Computed values

## FePS3, 2D sheet
GGA-PBEsol results
remark: doubtful
magnetization M: 0.60 μB/atom

## monoclinic MnCoCl2Br2 in C2/m
rVV10 results
remark: not the ground state
magnetization M: 1.32 μB/atom

## orthorhombic MnCo7 in Cmm2, +3% uniaxial deformation along [100]
GGA-PBE results
magnetization M: 1.71 μB/atom

## LaTiO3 in P-3m1, at 2.5 GPa
GGA-PBE results
magnetization M: 0.20 μB/atom
experiment: LaTiO3 (phase not stated) at ambient pressure: saturation moment per atom 0.0014 μB (4.2 K, weak ferromagnet)

## Sr2Mn2O5 in Pbam, +0.75% biaxial strain in the (010) plane
r²SCAN results
remark: not the ground state
magnetization M: 0.89 μB/atom

## monoclinic Co3BAsO7 in Cm
PBE+U results
magnetization M: 0.00 μB/atom

## CrPtS4 in P2/m, +1% biaxial strain in the (100) plane
vdW-DF-cx results
magnetization M: 0.41 μB/atom

## cubic Ni4TiGeO8 in F-43m, +2.25% isotropic strain within the (111) plane
GGA-PBEsol results
magnetization M: 0.57 μB/atom

## cubic VFeCoGe in F-43m, -1.5% uniaxial deformation along [111]
LAK results
remark: doubtful
magnetization M: 0.50 μB/atom
experiment: unstrained VFeCoGe (alloy, Im-3m): saturation moment per atom 0.4481 μB (100 K, magnetization isotherm to 3 T)

## Co2GeWO7 in Cm, on the lattice of Co2SnWO7
GGA-PBE results
magnetization M: 0.55 μB/atom

## monoclinic LiCo2C2O7 in Cc
PBE+U results
magnetization M: 0.08 μB/atom

## hexagonal TaWCo6 in P-6m2
GGA-PBEsol results
remark: doubtful
magnetization M: 0.01 μB/atom

## monoclinic MnCl2 in C2/m
revPBE results
magnetization M: 0.00 μB/atom

## rock-salt NiO
HSE06 results
remark: not the ground state; doubtful
magnetization M: 1.00 μB/atom

## orthorhombic TiVO4 in Pmmm, (001) in-plane biaxial strain of -1.5%, no out-of-plane cell relaxation
GGA-PBEsol results
magnetization M: 0.16 μB/atom

## cubic Fe4Co3Pd in Im-3m, shear strain of +3.6% between the [001] and [110] directions
LDA results
magnetization M: 2.06 μB/atom

## rutile VO2
revTPSS results
magnetization M: 0.33 μB/atom

## orthorhombic Ti4V3Mn5 in Amm2
GGA-PBE results
magnetization M: 0.00 μB/atom

## hexagonal ordered MnS0.5Te0.5 in P-6m2, shear strain of +1.2% between the [11-20] and [0001] directions
GGA-PBE results
magnetization M: 0.00 μB/atom

## L10 NiPt, AFM, alternating (001) planes
LDA results
magnetization M: 0.00 μB/atom
experiment: NiPt (disordered, Fm-3m): saturation moment per atom 0.25 μB (disordered, vibrating sample magnetometer)

## AlFeP2S6, 2D sheet
r²SCAN results
magnetization M: 0.30 μB/atom

## CrPSe4, 2D sheet, isotropic in-plane strain of +6%
HSE06 results
magnetization M: 0.50 μB/atom

## rhombohedral Sr3MnRuO6 in R-3c
PBE+U results
magnetization M: 0.27 μB/atom

## Fe7Co in Im-3m, +2% biaxial strain in the (001) plane
AM05 results
magnetization M: 2.34 μB/atom